First-principles data

| crystal | space group | case | method | remark | result | experiment |
|---|---|---|---|---|---|---|
| B2 NiAl | Pm-3m | -1% uniaxial strain along [111] | EAM (force field) | without LO-TO splitting | highest-frequency Γ mode without LO–TO splitting 337 1/cm | - |
| Cd4SnS3Te2 | I4mm | at 0.5 GPa | PET-OMat-S (machine-learned potential) | - | volume 25.0 Å³/atom | - |
| α-Ta2C | P-3m1, trigonal | under biaxial strain of -1% in the (0001) plane | GGA-PBEsol | - | strain perpendicular to the (0001) plane 0.598 % | - |
| HfW3S8 | P-6m2, hexagonal | under biaxial strain of -3% in the (0001) plane | GFN1-xTB (tight binding) | - | E_strain 22.66 meV per atom; average of the two in-plane principal stresses (tension taken as positive) -7.032 GPa | - |
| ScInGa2O6 | P-3m1 | - | GGA-PBE | - | B_0 173 GPa | - |
| PdS | P6_3mc, hexagonal | - | LDA | doubtful: it includes the strain energy of another functional's geometry | structural energy difference relative to the P42/m form 321.0 meV per atom | - |
| Hf4AuCu | C2/m | -3% biaxial strain in the (001) plane | PBEsol+SOC | - | mean density of states in a window of roughly ±0.2 eV centred on E_F 0.496 states/eV per atom | - |
| SrBi2 | Cmcm | - | BLYP | - | volume 37.5 Å³/atom | - |
| CrMoC2 | P-3m1, trigonal | - | MACE-MPA-0 (machine-learned potential) | - | G_VRH 195.0 GPa; polycrystalline Young's modulus (Hill) 503.4 GPa; C11 626.9 GPa; C12 276.7 GPa; C13 267.1 GPa; C33 739.9 GPa | - |
| TiTaCSi | R3m, rhombohedral | - | PET-OMAD-S (machine-learned potential) | - | C44 30.20 GPa | - |
| VTiO4 | Cmmm, orthorhombic | under biaxial strain of +1.5% in the (100) plane | WC | - | calculated electronic band gap 0.00 eV | - |
| Hg6SSe5 | R3, rhombohedral | - | Stillinger-Weber (force field) | - | C44 17.72 GPa; Poisson's ratio (Hill) 0.338; longitudinal sound velocity v_l (polycrystalline) 3.134 km/s; isotropic aggregate V_S 1.549 km/s; Debye temperature from elastic constants 171.3 K | - |
| InGa5N6 | R3 | -0.8% biaxial strain in the (11-20) plane | rev-vdW-DF2 | - | hole conductivity effective mass (directional harmonic mean) 0.348 mₑ | - |
| cristobalite-type BAsO4 | I-4, tetragonal | - | WC | - | volume 11.6 Å³/atom | volume = 11.26 Å³/atom (diffraction) |
| Sn4SSe4Te3 | Pm, monoclinic | - | r²SCAN | - | mean density of states in a window of roughly ±0.4 eV centred on E_F 0.348 states/eV per atom | - |
| NiIr2Fe | P-6m2, hexagonal | - | PET-OMat-S (machine-learned potential) | - | B_0 284 GPa | - |
| wurtzite GaAs | P6_3mc, hexagonal | uniaxial [0001] strain of +3.6%, laterally clamped | MS2 | - | lowest zone-center optical phonon frequency (negative if imaginary) 60.43 1/cm | - |
| ZrAl6SrO12 | C2, monoclinic | -3% biaxial strain in (100), no Poisson relaxation | SevenNet-l3i5+D3(BJ) (machine-learned potential) | - | E_strain 17.02 meV per atom; average of the two in-plane principal stresses (tension taken as positive) -7.941 GPa | - |
| VPO5 | C2/m, monoclinic | shear strain of +3% between the [010] and [100] directions | GGA-PBEsol | - | mean nearest-neighbor separation 1.551 angstrom; shortest bond length from O to its first coordination sphere 1.540 angstrom; longest O bond length in the first coordination shell 1.567 angstrom | - |
| WMoO6 | P4mm | at 9 GPa | PET-MAD-S 1.6 (machine-learned potential) | - | volume 13.2 Å³/atom | - |
| VNb4TaN6 | P-6, hexagonal | - | CHGNet 0.3.0 (machine-learned potential) | - | volume 11.3 Å³/atom | - |
| TiO2(B) | C2/m | +1.5% biaxial strain in the (100) plane | GGA-PBE | - | calculated electronic band gap 2.65 eV | TiO2 (TiO2 (B), C2/m): band gap = 3.0 eV (n-type) |
| FeSe | P6_3/mmc, hexagonal | +0.75% [1-100] uniaxial strain | CHGNet 0.3.0 (machine-learned potential) | - | volume 16.0 Å³/atom | unstrained FeSe (P63/mmc): volume = 17.06 Å³/atom (diffraction) |
| InGaSb2 | Pmmn | at 4 GPa | PET-MAD-S 1.6 (machine-learned potential) | - | volume 24.4 Å³/atom | - |
| ZnCdSe2 | P3m1, trigonal | - | optB88-vdW | - | volume 26.7 Å³/atom | - |
| Si4Ge3Sn | Pm, monoclinic | - | HSE | - | calculated E_g^dir 0.706 eV | - |
| Zn2Hg2S3Te | P3m1, trigonal | - | PET-OMAD-S (machine-learned potential) | - | volume 24.0 Å³/atom | - |
| Tl3SbS3 | R3m, rhombohedral | +1.5% [11-20] uniaxial strain | GGA-PBEsol | - | calculated electronic band gap 1.14 eV | unstrained Tl3SbS3 (R3m): band gap = 1.48 eV (direct) |
| LaScO3 | P3m1 | - | r²SCAN | - | conduction-band effective mass 1.02 mₑ | - |
| fluorite-type CoSi2 | Fm-3m | -1.5% biaxial strain in the (110) plane | revPBE | - | mean density of states in a window of roughly ±0.2 eV centred on E_F 0.354 states/eV per atom; mean carrier speed at the Fermi energy 7.199 10⁵ m/s; E_strain 5.931 meV per atom; average of the two in-plane principal stresses (tension taken as positive) -4.909 GPa | - |
| AlBiO3 | R3m, rhombohedral | under biaxial strain of -1.5% in the (0001) plane | mBJ | doubtful | hole conductivity effective mass (directional harmonic mean) 1.528 mₑ | - |
| CdTi2Si | P4/mmm, tetragonal | - | r²SCAN | - | calculated electronic band gap 0.00 eV | - |